Computed values

1. barium cobalt oxide Ba2CoO4 (No. 62), neutral missing barium atom (v_Ba) (9-fold site), 28-atom host supercell: r²SCAN (remark: not the ground state) net μ_spin per cell 18 μ_B, highest spin magnetic moment among all atomic sites 2.865 μ_B
2. Li2Mg3As2S (No. 123), substitutional bromine impurity at the sulfur site (Br_S), 1 out of 4: PBE (remark: doubtful) substitutional energy 0.64 eV
3. Cu-Al compound Cu4Al (No. 166), (10-11) surface plane, 9.2-Å-thick slab: PBE work function 4.23 eV
4. wurtzite ZnSe (P63mc), (11-20) surface, 7.9 Å film: PBEsol ionisation energy 5.86 eV [observed: ZnSe (F-43m): ionisation energy = 6.7 eV (approximate)]
5. Ti2SiGe (P-6m2), (11-20) surface, 7.0 Å film: PBEsol mean density of states in a window of roughly ±0.2 eV centred on E_F 1.074 states/eV per atom
6. delta′-dititanium nitride(001) surface, 4.4-Å-thick slab: PBE (remark: doubtful: it includes the strain energy of another functional's geometry) specific surface energy 1.67 J/m2
7. Hg4ZnSe5 (R3m), (11-20) surface, 4.4 Å film: revTPSS electron affinity (EA) 4.14 eV
8. ZrWCO (No. 160), substitutional niobium impurity at the zirconium site (Nb_Zr), 1 out of 7: PBEsol mean density of states in a window of roughly ±0.4 eV centred on E_F 0.325 states/eV per atom
9. moly disulfide (MoS2), neutral sulfur-on-molybdenum antisite defect (S_Mo) in a sheet, 36-atom host supercell: HSE06@PBE calculated largest energy gap near the Fermi level 0.819 eV, calculated E_LUMO − E_HOMO 0.819 eV
10. hexagonal iron monogermanide: LDA magnetic moment per atom 0.70 μB per atom [observed: FeGe (B20, P213): saturation moment per atom = 0.5 μB (bulk, field-saturated helimagnet)]
11. In2CS(11-20) surface (No. 160), 7.7-Å-thick slab: r²SCAN calculated min. direct gap 0.883 eV
12. TlGaSeTe (No. 160), ultrathin sheet, 2-layer: PBE+D3(BJ) calculated min. direct gap 0.661 eV
13. RbNaH2O2 (Pm), Ag substituting for Na, 1 in 6: r²SCAN (remark: doubtful: it includes the strain energy of another functional's geometry) substitutional energy 2.10 eV
14. Ru-Cu-Al compound RuCu2Al6 (No. 164), substitutional iron impurity at the ruthenium site (Fe_Ru), 1 out of 4: WC (remark: doubtful: it includes the strain energy of another functional's geometry) substitutional energy 0.76 eV
15. CdZnCl2Br2 (No. 8), ultrathin sheet, 1L: SCAN calculated bandgap energy 4.16 eV
16. Hf4Ti3IrSi8 (Pm): PBEsol ΔH_f -0.77 eV/atom
17. GeSi2C2Sn (Cm), Sb substituting for Si, 1 in 10: r²SCAN+D3(BJ)-ATM substitutional energy 2.51 eV
18. SnPtS2Se2 (No. 6): PET-MAD-S 1.6 (machine-learned potential) (remark: doubtful: it includes the strain energy of another functional's geometry) ΔH_f -0.44 eV/atom
19. Cu6SnGe (Pmm2): AM05 mean density of states in a window of roughly ±0.4 eV centred on E_F 0.249 states/eV per atom
20. Cd2SeTe (No. 156), substitutional sulfur impurity at the selenium site (S_Se) (site 3 of 3), 1 out of 9: HSE06@PBE calculated largest energy gap near the Fermi level 0.779 eV, calculated E_LUMO − E_HOMO 0.779 eV
21. MgZn3Ge4O12 (No. 5): PBEsol (remark: doubtful) directional harmonic mean hole mass ⟨1/m_h*⟩⁻¹ 2.001 m_0
22. orthorhombic silicon monophosphide (No. 36), ultrathin sheet, 1L: LDA calculated min. direct gap 1.790 eV [observed: bulk SiP (Cmc21): band gap = 1.71 eV]
23. CuPt-ordered In2AsSb(11-20) surface, 4.5-Å-thick slab: r²SCAN calculated bandgap energy 1.52 eV [observed: InAs0.50Sb0.50 (alloy, zinc blende, F-43m): band gap = 0.11 eV (film, 5 K, magneto-infrared transmission)]
24. WS2, neutral W-on-S antisite in a sheet, 36-atom cell, W-rich: SevenNet-l3i5 (machine-learned potential) formation enthalpy 3.82 eV